At the DFT (PBEsol) level, rutile-type CoF2 shows a largest atomic spin magnetic moment of 2.627 μ_B. When CoF2 (P42/mnm) is measured, the ordered moment is 2.57 μB (for Co, at a low temperature).
At the DFT (PBE) level, Na2Li2BaSr3H12 (P-4m2) shows a heat of formation of -0.4 eV/atom.
At the PBE+D3(BJ) level, VInSe4 (Pmn2_1, No. 31) shows a heat of formation of -0.4 eV/atom.
According to r2SCAN+rVV10, neutral Re on the Mo site (Re_Mo) (site 1 of 3) in ReMo3S7Te (P3m1, No. 156) (36-atom host supercell) has an average nearest-neighbor outward relaxation at the defect site of -0.023 Å and a maximum host-atom displacement of 0.023 Å.